Calculated properties

MoCo<sub>2</sub>Si<sub>6</sub> (space group #164), pressure: 5 GPa
functional: DFT (r2SCAN)
electronic DOS in a window of about ±0.2 eV centered on the Fermi energy: 0.318 states/eV per atom

Pd, pressure: 1.5 GPa
functional: DFT (r2SCAN)
electronic DOS in a window of about ±0.2 eV centered on the Fermi energy: 2.055 states/eV per atom
mean magnitude of the group velocity on the Fermi surface: 2.948 10⁵ m/s
melting point: 1627 K
experiment: Pd (Fm-3m) at ambient pressure: melting point 1828 K (CRC Handbook value)

MnFePdNi5 (space group Immm)
functional: DFT-PBEsol
electronic DOS in a window of about ±0.2 eV centered on the Fermi energy: 0.760 states/eV per atom
near-E<sub>F</sub> spin polarization: -35.30 %
Hill shear modulus: 105.8 GPa
Hill-averaged Young's modulus: 271.8 GPa
largest local magnetic moment (spin contribution): 3.197 μ_B
Poisson's ratio (Hill): 0.285

MnPtPd2Ni4 (space group P4mm)
functional: DFT-PBEsol
electronic DOS in a window of about ±0.2 eV centered on the Fermi energy: 1.458 states/eV per atom
near-E<sub>F</sub> spin polarization: -29.98 %
largest local magnetic moment (spin contribution): 3.300 μ_B

Pb2FeI6 (space group Fm-3m)
functional: DFT (LDA)
remark: doubtful
electronic DOS in a window of about ±0.2 eV centered on the Fermi energy: 0.347 states/eV per atom

InGa (space group #221)
functional: RPBE
electronic DOS in a window of about ±0.2 eV centered on the Fermi energy: 0.439 states/eV per atom
mean magnitude of the group velocity on the Fermi surface: 13.46 10⁵ m/s

TaAsI (space group #156)
functional: DFT (LDA)
electronic DOS in a window of about ±0.2 eV centered on the Fermi energy: 0.672 states/eV per atom
mean magnitude of the group velocity on the Fermi surface: 4.205 10⁵ m/s

NiAl (space group P213), on the lattice of PtAl
functional: DFT-PBE
electronic DOS in a window of about ±0.2 eV centered on the Fermi energy: 0.389 states/eV per atom

PbSnNCl (space group #160)
functional: r2SCAN+D3(BJ)
electronic DOS in a window of about ±0.2 eV centered on the Fermi energy: 0.159 states/eV per atom

RuFe<sub>2</sub>Co (space group #123)
functional: DFT-PBE
electronic DOS in a window of about ±0.2 eV centered on the Fermi energy: 1.216 states/eV per atom
near-E<sub>F</sub> spin polarization: -3.00 %
largest local magnetic moment (spin contribution): 2.788 μ_B

PtPb<sub>4</sub> (space group #125)
functional: DFT-PBEsol
remark: doubtful: the k-mesh, or the interpolation on it, may be too coarse
electronic DOS in a window of about ±0.2 eV centered on the Fermi energy: 0.502 states/eV per atom

NiHg<sub>4</sub> (space group #229), pressure: 3 GPa
functional: DFT-PBEsol
electronic DOS in a window of about ±0.2 eV centered on the Fermi energy: 0.267 states/eV per atom

Ni<sub>2</sub>Ge (space group #194)
functional: revPBE
electronic DOS in a window of about ±0.2 eV centered on the Fermi energy: 0.600 states/eV per atom

Cu<sub>2</sub>S (space group #141), (001)-plane biaxial strain: +2.25%, cell clamped out of plane
functional: DFT (LDA)
electronic DOS in a window of about ±0.2 eV centered on the Fermi energy: 0.047 states/eV per atom

MnNiP (space group P-62m)
functional: revTPSS
electronic DOS in a window of about ±0.2 eV centered on the Fermi energy: 0.537 states/eV per atom
near-E<sub>F</sub> spin polarization: -62.64 %
largest local magnetic moment (spin contribution): 2.269 μ_B

Mo<sub>6</sub>CoIr (space group #200), (111) in-plane biaxial strain of -0.75%
functional: PW91
electronic DOS in a window of about ±0.2 eV centered on the Fermi energy: 1.246 states/eV per atom
near-E<sub>F</sub> spin polarization: -10.66 %
largest local magnetic moment (spin contribution): 1.093 μ_B

Sn<sub>2</sub>Ge<sub>3</sub> (space group #8), (001)-plane biaxial strain: +2.25%, cell clamped out of plane
functional: DFT-PBEsol
electronic DOS in a window of about ±0.2 eV centered on the Fermi energy: 0.072 states/eV per atom
ΔE vs. the undeformed cell: 10.03 meV per atom
⟨σ<sub>∥</sub>⟩ (tension positive): 2.604 GPa

CoAu<sub>2</sub>Cu (space group #12), (100) in-plane biaxial strain of +1%
functional: revPBE
electronic DOS in a window of about ±0.2 eV centered on the Fermi energy: 0.923 states/eV per atom
mean magnitude of the group velocity on the Fermi surface: 2.798 10⁵ m/s
near-E<sub>F</sub> spin polarization: -70.39 %
largest local magnetic moment (spin contribution): 1.726 μ_B

Li3Au (space group Fm-3m)
functional: WC
electronic DOS in a window of about ±0.2 eV centered on the Fermi energy: 0.329 states/eV per atom
mean magnitude of the group velocity on the Fermi surface: 7.198 10⁵ m/s

RuIrNiCu (space group #25)
functional: LDA (VWN)
electronic DOS in a window of about ±0.2 eV centered on the Fermi energy: 0.999 states/eV per atom
mean magnitude of the group velocity on the Fermi surface: 3.045 10⁵ m/s

SrLuAl4Ge4 (space group P2/m), +1.6% biaxial strain in the (001) plane
functional: WC
electronic DOS in a window of about ±0.2 eV centered on the Fermi energy: 0.230 states/eV per atom

Li2RhAl (space group F-43m)
functional: SCAN
electronic DOS in a window of about ±0.2 eV centered on the Fermi energy: 0.312 states/eV per atom
mean magnitude of the group velocity on the Fermi surface: 8.250 10⁵ m/s

NiAg (space group #166)
functional: DFT-PBEsol
electronic DOS in a window of about ±0.2 eV centered on the Fermi energy: 1.095 states/eV per atom
mean magnitude of the group velocity on the Fermi surface: 3.020 10⁵ m/s
near-E<sub>F</sub> spin polarization: -57.10 %
largest local magnetic moment (spin contribution): 0.369 μ_B

Ge2SiC (space group P3m1)
functional: GFN1-xTB (tight binding)
electronic DOS in a window of about ±0.2 eV centered on the Fermi energy: 0.132 states/eV per atom

CrTi<sub>2</sub>VC<sub>4</sub> (space group #12)
functional: DFT (r2SCAN)
electronic DOS in a window of about ±0.2 eV centered on the Fermi energy: 0.457 states/eV per atom

alpha-MnTe (space group P63/mmc)
functional: revPBE
remark: doubtful
electronic DOS in a window of about ±0.2 eV centered on the Fermi energy: 0.102 states/eV per atom

Fe<sub>3</sub>Co<sub>5</sub> (space group #25)
functional: PW91
electronic DOS in a window of about ±0.2 eV centered on the Fermi energy: 0.898 states/eV per atom
near-E<sub>F</sub> spin polarization: -59.20 %
largest local magnetic moment (spin contribution): 2.600 μ_B

Zr3Mo2N5 (space group R-3m)
functional: SCAN
electronic DOS in a window of about ±0.2 eV centered on the Fermi energy: 0.480 states/eV per atom

GdLaRu<sub>4</sub>Si<sub>4</sub> (space group #65), (010) in-plane biaxial strain of +1%
functional: DFT-PBEsol
electronic DOS in a window of about ±0.2 eV centered on the Fermi energy: 0.519 states/eV per atom
near-E<sub>F</sub> spin polarization: -4.38 %
largest local magnetic moment (spin contribution): 6.807 μ_B
ΔE vs. the undeformed cell: 3.153 meV per atom
⟨σ<sub>∥</sub>⟩ (tension positive): 3.110 GPa

NiAuSn<sub>8</sub> (space group #21), (001) in-plane biaxial strain of +1%
functional: optB88-vdW
electronic DOS in a window of about ±0.2 eV centered on the Fermi energy: 0.402 states/eV per atom

SnC4 (space group R3m)
functional: DFT-PBE
electronic DOS in a window of about ±0.2 eV centered on the Fermi energy: 0.298 states/eV per atom

Al<sub>2</sub>Cu (space group #12)
functional: DFT (r2SCAN)
electronic DOS in a window of about ±0.2 eV centered on the Fermi energy: 0.263 states/eV per atom